Ag3Cd (C2/m, monoclinic) | DFT-PBEsol | DOS within ~0.2 eV of EF 0.248 states/eV per atom | average Fermi velocity 12.61 10⁵ m/s | energy difference ΔE with respect to the Pm-3m phase 9.04 meV per atom
CuSb3Ti2 (P-4m2, tetragonal) | DFT-HSE06 | mean atomic volume 19.6 A^3/atom; vs experiment: volume = 22.18 Å³/atom (diffraction)
AlCuPt2 (Cmmm, orthorhombic) | DFT-HSE06 | mean atomic volume 13.8 A^3/atom
GaMoTi4 (P4/mcc, tetragonal) | MACE-MPA-0 (machine-learned potential) | enthalpy of formation -0.04 eV atom⁻¹
Ag2O3 (Fdd2), +1% biaxial strain in the (100) plane | evGW@r2SCAN | calculated minimum vertical band gap 1.633 eV
Cl6CuLi3 (R3, rhombohedral) | DFT-HSE06 | total magnetic moment per atom 0.20 μ_B/atom
NaLiRaSnTe4 (I-4) | TASK | CBM effective mass 0.47 m₀
AgMg4Pd2Pt (R-3m, rhombohedral) | PET-OMat-S (machine-learned potential) | mean atomic volume 16.7 A^3/atom
NiZn4Zr5 (P4/mmm, tetragonal) | DFT (LDA) | calculated E_gap 0.00 eV
CoTa (Pm-3m, cubic) | mBEEF (remark: not the ground state) | total magnetic moment per atom 0.92 μ_B/atom
Ca4GeS3Te2 (C2, monoclinic), -2.4% uniaxial strain along [100] | DFT-PBEsol | calculated minimum vertical band gap 1.672 eV
MnAu8Cu2 (C2/m), +1.5% biaxial strain in the (100) plane | DFT-r2SCAN | total magnetic moment per atom 0.39 μ_B/atom
tetradymite-type Sb2SeTe2 | r2SCAN+rVV10 | mean atomic volume 31.1 A^3/atom; vs experiment: volume = 30.32 Å³/atom (302 K, diffraction)
PdCo2PtSn2 (P3m1) | DFT-PBEsol | lowest zone-center optical phonon frequency (negative if imaginary) 68.83 cm-1
hexagonal tungsten carbide (P-6m2, hexagonal), +3% uniaxial strain along [11-20] | DFT-HSE06 | DOS within ~0.2 eV of EF 0.092 states/eV per atom | strain energy per atom 19.19 meV per atom | applied uniaxial stress (σ > 0 for tension) 18.73 GPa
GeO3Sn (Pm-3m, cubic) | DFT-r2SCAN | mean atomic volume 13.0 A^3/atom
Gd2Cu2In (P4/mbm) | DFT-PBEsol (remark: without LO-TO splitting) | maximum zone-center phonon frequency (no LO-TO splitting) 187 cm-1
BaCuZnGe2 (I-4m2) | r2SCAN+SOC | mean atomic volume 20.7 A^3/atom
BiLaO6Sn2 (R-3, rhombohedral), +0.5% uniaxial strain along [11-20] | DFT-r2SCAN | mean atomic volume 16.7 A^3/atom
C12H28NiP2Se4 (P21/c, monoclinic), at 3 GPa | DFT-HSE06 | CBM effective mass 2.11 m₀
Pd6Te5S (R32) | DFT-PBEsol (remark: doubtful: the cell is unstable against strain in DFT) | C11 121.0 GPa | C12 146.8 GPa | C13 90.35 GPa | C33 177.5 GPa | C44 14.43 GPa
BiPt16Zr (C2/m, monoclinic) | DFT-r2SCAN | calculated E_gap 0.00 eV
Rn (Fm-3m, cubic), started as fcc | BEEF-vdW | calculated minimum vertical band gap 4.981 eV
Al3As2GaPSb (Imm2, orthorhombic), Imm2 order with 50% unlike pairs | DFT-PBEsol | ΔE vs. Amm2 order 15.42 meV per atom